α-GeTe (R3m) | DFT-PBEsol | elastic constant C33 47.92 GPa | elastic constant C44 35.75 GPa | VRH Poisson's ratio 0.206 | longitudinal sound velocity v_l (polycrystalline) 3.629 km/s | transverse elastic wave velocity in the polycrystal 2.208 km/s | Θ_D (elastic) 241.0 K [experiment: Poisson's ratio = 0.27 (resonant ultrasound spectroscopy at room temperature), longitudinal speed of sound = 3437 m/s, or 3.437 km/s, transverse speed of sound = 1.74 km/s (polycrystal, 300 K, resonant ultrasound), Debye temperature = 215.3 K (rhombohedral, ceramic, 300 K, from elastic constants, derived from ultrasonic sound velocities)]